DFT results

- In2ZnS2Se2 [P1, triclinic], at 4 GPa: HSE06 longest distance from Se to its first shell of neighbours 2.564 Å, change in volume -9.059 %
- AgNb2Cl12 [P-1, triclinic]: LDA calculated band gap 0.0 eV
- ZnCdMgTeSe2 [C2, monoclinic]: PBEsol bulk modulus 49 GPa
- AlCuLa2 [Pmm2, orthorhombic]: HSE06 (remark: doubtful: it includes the strain energy of another functional's geometry) formation energy -0.2 eV/atom
- Rh3CuNi4 [P4/mmm]: r²SCAN formation energy 0.0 eV/atom
- Hg2SnGeP4 [I-4], on the lattice of Hg2SnGeAs4: r²SCAN mean distance to the nearest neighbour 2.516 Å, mean distance from the P site to its 4 nearest neighbours 2.600 Å
- SnMgBa4 [P4/mmm, tetragonal]: r²SCAN density 3.898 g/cm³, mean distance to the nearest neighbour 3.673 Å, lattice constant a 4.360 Å, lattice constant c 15.51 Å, mean distance from the Sn site to its 8 nearest neighbours 3.606 Å
- LaHF2 [R3m, rhombohedral]: M08-SO calculated band gap 8.6 eV
- monoclinic V2MnO6: PBEsol+SOC calculated band gap 0.4 eV; vs measured: band gap = 1.31 eV (powder, diffuse reflectance)
- LaYPt2 [Amm2]: SevenNet-0 (machine-learned potential) lowest optical phonon at the zone centre (negative if imaginary) 52.88 cm⁻¹
- LaN [P63/mmc, hexagonal]: r²SCAN formation energy -1.3 eV/atom; vs measured: LaN (Fm-3m): formation enthalpy = -72 kcal/mol (298 K)
- RuNO2F6 [Cmmm, orthorhombic], at 6 GPa: LDA lowest optical phonon at the zone centre (negative if imaginary) -73.23 cm⁻¹
- CsVOBrCl3 [P1]: r²SCAN (remark: doubtful) mean electron effective mass 3.04 m_e
- BaNa4P2 [R-3m, rhombohedral]: r²SCAN formation energy -0.7 eV/atom
- Ga2Ti6C [P-62m, hexagonal]: HSE12s density of states within about 0.2 eV of the Fermi level 0.432 states/eV per atom
- AlCuIr2 [Fm-3m, cubic]: LDA lowest optical phonon at the zone centre (negative if imaginary) 137.2 cm⁻¹
- AlIn3P3As [R3m, rhombohedral]: PBEsol volume 25 Å³/atom
- Ti3Ta3C4N2 [P4mm]: r²SCAN+SOC calculated band gap 0.0 eV
- ZnMg3STe3 [R3m, rhombohedral]: TM formation energy -0.8 eV/atom
- KGeTaO5 [C2/c]: PBEsol static dielectric constant 24
- WSTe [R3m, rhombohedral]: RS-DDH calculated smallest direct gap 1.911 eV
- Au2P2TeSe3 [P1, triclinic]: rVV10 bulk modulus 34 GPa
- TiO2 [Pna21, orthorhombic], -1% uniaxial strain along [010]: LDA+U volume 24 Å³/atom; vs measured: unstrained TiO2 (P42/mnm): volume = 10.41 Å³/atom (diffraction)
- CaNaBN2 [I-4m2, tetragonal]: PBE0 calculated band gap 3.7 eV
- WZrTiN3 [P-6, hexagonal]: MACE-MPA-0 (machine-learned potential) formation energy -1.0 eV/atom
- PdKCsH2 [I4mm, tetragonal]: PET-OMAD-S (machine-learned potential) formation energy -0.2 eV/atom
- AuCuPd2 [P4/mmm, tetragonal]: PET-OMat-S (machine-learned potential) lowest optical phonon at the zone centre (negative if imaginary) 93.13 cm⁻¹
- Na4KF5 [R-3m, rhombohedral]: PBEsol volume 14 Å³/atom
- NiRu [P3m1, trigonal]: r²SCAN+rVV10 formation energy 0.2 eV/atom
- ZrBaAs2O8 [C2/m, monoclinic]: r²SCAN volume 16 Å³/atom
- NiPdMg2 [P4/mmm, tetragonal]: PBEsol (remark: doubtful) mean Fermi velocity 6.224 10⁵ m/s
- Ta2VNb [Fm-3m, cubic]: PBEsol phonon-limited resistivity at 300 K 19 μΩ cm